Simulation summary

monoclinic AgKO₃Si (space group C2/c) / DFT-r2SCAN / volume: 14.0 Å3/atom
RhNi (space group P-6m2) / DFT-PBEsol / volume: 12.3 Å3/atom
B2 AuMg (space group Pm-3m) / PET-OMat-S (machine-learned potential) / volume: 18.0 Å3/atom [observed: volume = 17.48 Å³/atom (diffraction)]
orthorhombic NiPdSi₂ (space group Pmn2₁) / PET-OMat-S (machine-learned potential) / volume: 13.6 Å3/atom
trigonal ordered Ga₀.₅Al₀.₅P (space group P3m1) / DFT-PBE / volume: 20.9 Å3/atom
zinc-blende cadmium sulfide / DFT-PBEsol / volume: 24.7 Å3/atom [observed: volume = 24.81 Å³/atom (diffraction)]
trigonal MgSSeZn (space group P3m1) / DFT-PBE / volume: 23.4 Å3/atom
triclinic Cu₂LiNaO₄ (space group P-1) / DFT (LDA) / volume: 9.9 Å3/atom
orthorhombic CSi₂₂Sn (space group Amm2) / DFT-r2SCAN / volume: 19.6 Å3/atom
monoclinic O₅PTa (space group C2/m) / DFT-PBEsol / volume: 12.8 Å3/atom [observed: O5PTa (P21/c): volume = 14.08 Å³/atom (diffraction)]
cubic ordered Hf₀.₇₅Zr₀.₂₅N (space group Pm-3m) / PET-OMat-S (machine-learned potential) / volume: 11.8 Å3/atom
trigonal CNNbTi (space group P3m1) / PET-OMAD-S (machine-learned potential) / volume: 10.5 Å3/atom